Formula	Space group	Method	Bulk modulus [GPa]	experimental value
BaAg2MgV2O8	P-3	r²SCAN	92	-
NbVFe	Imma	r²SCAN	172	-
tetradymite Bi2Te2S	-	r2SCAN+rVV10	30	-
Ti8NbMo2	C2/m	r²SCAN	124	-
AlCrO3	R-3	r2SCAN+U	244	-
RhGa5	I4/mcm	r²SCAN	97	-
weberite-type Pr3NbO7	-	r²SCAN	136	-
Ca4ScS5	I4/mmm	r²SCAN	67	-
Ba2Mg3In5	P-4m2	r²SCAN	38	-
Fe2RhPd3	Cmmm	r²SCAN	190	-
LaRhGa2	Cmmm	r²SCAN	96	-
Zr2TiIr2In3	Amm2	r²SCAN	139	-
TiNb11	Cmmm	r²SCAN	168	-
Au2SbTe2	P-3m1	r2SCAN+rVV10	37	-
In2O3	Pbcn	r²SCAN	183	In2O3 (Ia-3): bulk modulus 184 GPa (powder, synchrotron XRD in diamond anvil cell at room temperature)
La3Mg3Pd2Pt	P-62m	r²SCAN	66	-
Y3Au2Zn9	Immm	r²SCAN	94	-
Cs2PdI2Cl4	I4/mmm	r2SCAN+rVV10	20	-
Cu2V6O15	P-1	r2SCAN+U	95	-
Al3C	R-3m	r²SCAN	123	-
melilite-type Ba2CoGe2O7	-	r2SCAN+U	83	-
MnP2O6	C2/c	r2SCAN+U	57	-
AuSnSe2	R-3m	r²SCAN	77	-
PtI3	C2/c	r2SCAN+rVV10	22	-